DFT results

vdW-DF2 predicts that TaCu$_{2}$Al$_{3}$ in P4/mmm, tetragonal (on the lattice of TaCu2Zn3) has a DOS within ~0.2 eV of E$_{F}$ of 0.435 states/eV per atom. PET-OMat-S+D3(BJ) (machine-learned potential) gives Bi3ScS3Te3 in Pm an average volume per atom of 28.1 Å^3/atom. PBE0 predicts that Cd$_{2}$SrBr$_{6}$ in P$\bar{6}$2m, hexagonal has a theoretical band-gap energy of 2.81 eV. r²SCAN gives MnFe$_{2}$Al$_{3}$ in P4/mmm, tetragonal (at 4 GPa) a theoretical band-gap energy of 0.00 eV. PET-MAD-S 1.6+D3(BJ) (machine-learned potential) gives NaAsTe$_{2}$ in R3m, rhombohedral a minimum optical phonon frequency ω$_{min}$ at the Γ point (imaginary modes negative) of 74.10 cm^-1. PBEsol gives TaNbVSi$_{6}$ in P2, monoclinic a Debye temperature Θ$_{D}$ from the average sound velocity of 650.7 K. PBEsol predicts that HfZrN$_{2}$O in I4mm, tetragonal (at 12 GPa) has a theoretical band-gap energy of 1.73 eV. r2SCAN+rVV10 predicts that KAuC2 in P42/mmc (-2.4% biaxial strain in the (001) plane) has an average volume per atom of 22.9 Å^3/atom. LDA gives K$_{2}$Sn$_{2}$Se$_{5}$S in P1, triclinic an average volume per atom of 28.8 Å^3/atom. HSE06 predicts that η-AuSn$_{4}$ in Ccce, orthorhombic has a minimum optical phonon frequency ω$_{min}$ at the Γ point (imaginary modes negative) of 33.28 cm^-1. HSE06 predicts that Hg$_{2}$PbSSe$_{2}$ in P3m1, trigonal has a ΔE$_{f}$ of -0.31 eV atom⁻¹. LDA predicts that InSeS2 in P1 has an InSe$_{3}$–InS$_{3}$ mixing energy (P1 endmembers as reference) of 4.156 meV per atom. PBEsol predicts that KLiCdO$_{2}$ in C2/m, monoclinic has a ΔE$_{f}$ of -1.37 eV atom⁻¹. r²SCAN gives TiTaNbIr in F-43m (-1% biaxial strain in the (001) plane) a DOS within ~0.2 eV of E$_{F}$ of 0.738 states/eV per atom, an average v$_{F}$ of 3.626 10⁵ m/s, an energy difference ΔE with respect to the unstrained lattice of 3.696 meV per atom and an average of the two in-plane principal stresses (tension taken as positive) of -3.782 GPa. PET-OMAD-S+D3(BJ) (machine-learned potential) predicts that TaS2H in R3m has an elastic constant C$_{44}$ of 18.44 GPa and a Poisson's ratio ν$_{H}$ in the Hill approximation of 0.245. r²SCAN gives Mg$_{2}$ZnCdSe$_{4}$ in Cm, monoclinic (+3% biaxial strain in the (010) plane, other dimensions held) a mean nearest-neighbour distance of 2.574 Å, a distance from selenium to the closest atom in its first coordination shell of 2.513 Å and a longest Se–X distance (X = first-shell neighbor) of 2.714 Å. PBEsol predicts that SrH2PbO2BrCl in Cm has a theoretical lowest direct bandgap of 3.291 eV. r²SCAN gives Cs3La3S3Te2Se in Cm a minimum optical phonon frequency ω$_{min}$ at the Γ point (imaginary modes negative) of 42.61 cm^-1, a ⟨ε$_{∞}$⟩ of 4.895 and a zero-frequency electronic refractive index (directional average) of 2.213. PBEsol gives V$_{4}$MoAl in P4/mmm, tetragonal an incompressibility of 189 GPa. r²SCAN predicts that MgPbSn2Te4 in P2/m (+4.5% biaxial strain in the (001) plane) has an energy difference ΔE with respect to the unstrained lattice of 25.09 meV per atom and an average of the two in-plane principal stresses (tension taken as positive) of 2.697 GPa. MVS predicts that Ti$_{3}$InO in Cmmm, orthorhombic has a DOS within ~0.2 eV of E$_{F}$ of 0.640 states/eV per atom. r²SCAN predicts that KNa2P in R3m has an average volume per atom of 30.2 Å^3/atom. r²SCAN predicts that InGa$_{2}$B$_{2}$As$_{5}$ in R3m, rhombohedral has a minimum optical phonon frequency ω$_{min}$ at the Γ point (imaginary modes negative) of 41.19 cm^-1. B3LYP gives chalcopyrite CuInS2 in I-42d an average volume per atom of 22.6 Å^3/atom. When it is measured, the volume is 21.20 Å³/atom (diffraction).